GGA-PBE gives Ta2Nb2MoC5 (space group R-3m) a volume of 11.1 Å³ per atom.
PET-OMAD-S (machine-learned potential) predicts that GeSb2Se4 (space group I-4m2) has a volume of 25.3 Å³ per atom.
When ZnS (P63mc) is measured, the volume is 19.71 Å³/atom (8-layer polytype, diffraction). GGA-PBE gives 8H-zinc sulfide a volume of 20.1 Å³ per atom.
GGA-PBEsol gives Nb2 O8 Ta1 Ti1 (space group Pm) (+0.8% biaxial strain in the (010) plane) a volume of 11.5 Å³ per atom.